First-principles data

compound & space group & system & theory & remark & result & lab value \\
\hline
LuInO3 & R-3c & - & PBEsol & - & directional harmonic mean hole mass ⟨1/m$_{h}$*⟩⁻¹ 0.701 m_e & - \\
ordered Zr$_{0.5}$Ti$_{0.5}$O & P$\bar{6}$ & - & PBE & - & calculated electronic band gap 0.00 eV & - \\
In4Sb3P & P-43m & - & MACE-MPA-0+D3(BJ) (machine-learned potential) & without LO-TO splitting & highest phonon wavenumber at q = 0 (without LO–TO splitting) 288 1/cm & - \\
B$_{3}$P$_{2}$As & I$\bar{4}$m2 & - & r2SCAN+D3(BJ) & - & conduction-band effective mass 0.32 m_e & - \\
CuInO$_{2}$ & P4mm & at a pressure of 1.5 GPa & PBE & - & V/N 12.6 Å³ per atom & CuInO2 (R-3m) at ambient pressure: volume 13.60 Å³/atom (diffraction) \\
PbSiC2 & P3m1 & - & GW (G0W0@PBE) & - & calculated electronic band gap 1.11 eV & - \\
B20 CoSi & P213 & -4.5% biaxial strain in the (001) plane, other dimensions held & WC & - & strain energy 86.26 meV atom⁻¹ & - \\
Nb$_{3}$HfO$_{8}$ & C222 & - & BLYP & doubtful: it includes the strain energy of another functional's geometry & E$_{form}$ -2.79 eV atom⁻¹ & - \\
LaFeO$_{3}$ & R$\bar{3}$c & at a pressure of 12 GPa & PBEsol & - & magnetization M 0.53 Bohr magnetons per atom & LaFeO3 (orthorhombic perovskite, Pnma) at ambient pressure: saturation moment per atom 0.0088 μB (single crystal, in a saturating field, weak ferromagnetic moment of canted antiferromagnet, bulk) \\
Nb$_{2}$TiVSi$_{4}$ & Pmm2 & - & r2SCAN & - & DOS within ~0.2 eV of E$_{F}$ 0.425 states/eV per atom & - \\
V$_{7}$MnO$_{12}$ & R$\bar{3}$ & - & PBE+U & - & cell parameter a 10.56 angstrom; unit cell dimension c 6.610 angstrom & - \\
NaGe$_{2}$ & P$\bar{3}$m1 & with the lattice vectors of SrGe$_{2}$ & PBE & - & DOS within ~0.2 eV of E$_{F}$ 0.462 states/eV per atom; mean magnitude of the group velocity on the Fermi surface 5.076 10⁵ m/s & - \\
CrNbS$_{2}$Se$_{2}$ & P2/m & - & rev-vdW-DF2 & - & cell parameter a 5.791 angstrom; b-axis lattice constant 3.399 angstrom; unit cell dimension c 5.958 angstrom; mass density 5.198 g/cm3; average nearest-neighbor distance 2.430 angstrom; β (conventional cell) 91.05 deg & - \\
RbPF$_{6}$ & R$\bar{3}$ & - & HSE06@PBE & - & calculated direct band gap 9.983 eV & - \\
Ni$_{9}$Al$_{3}$C & P4/mmm & - & PBE & - & cell parameter a 3.695 angstrom; unit cell dimension c 10.51 angstrom & - \\
ordered Mg$_{0.2}$Cd$_{0.2}$Zn$_{0.6}$O & R3m & - & LDA & doubtful: it includes the strain energy of another functional's geometry & E$_{form}$ -1.69 eV atom⁻¹ & - \\
LiFeO2 & I41/amd & - & PBEsol & - & magnetization M 0.00 Bohr magnetons per atom & - \\
ZnGeN2 & P-6m2 & - & LDA & doubtful: it relaxed to a cell whose proportions differ from the given one's by over 8% & V/N 11.8 Å³ per atom & ZnGeN2 (Pna21): volume 11.40 Å³/atom (diffraction) \\
ordered In$_{0.5}$Ga$_{0.5}$P$_{0.5}$As$_{0.5}$ & P3m1 & (0001) plane strained biaxially by -1.2% & PBEsol & - & cell parameter a 4.008 angstrom; unit cell dimension c 6.782 angstrom; mass density 5.113 g/cm3; average nearest-neighbor distance 2.459 angstrom; minimum distance from As to its nearest neighbors 2.446 angstrom; maximum first-shell bond length around arsenic 2.551 angstrom & - \\
Mo3WS8 & Pmm2 & +0.8% biaxial strain in the (010) plane & rev-vdW-DF2 & doubtful & conduction-band effective mass 0.71 m_e & - \\
NbMoCo$_{4}$ & F$\bar{4}$3m & - & PBEsol & - & E$_{form}$ -0.09 eV atom⁻¹ & - \\
ZrCrN$_{2}$ & P4/mmm & - & PBEsol & - & cell parameter a 3.110 angstrom; unit cell dimension c 4.355 angstrom; mass density 6.751 g/cm3; average nearest-neighbor distance 2.177 angstrom & - \\
In$_{3}$As$_{2}$Sb & P3m1 & - & PET-OMAD-S (machine-learned potential) & - & elastic stiffness c44 18.63 GPa; polycrystalline Poisson's ratio ν (Hill average) 0.301; Vickers hardness (empirical model) 3.269 GPa; longitudinal wave velocity of the polycrystalline aggregate 3.680 km/s; transverse wave speed c$_{T}$ in a polycrystalline solid 1.962 km/s; Debye temperature from elastic constants 209.3 K & - \\
ordered MgZr$_{0.5}$Ti$_{0.5}$O$_{3}$ & P4/mmm & pressure: 5 GPa, input structure: P4/mmm & PBE & - & V/N 12.2 Å³ per atom & - \\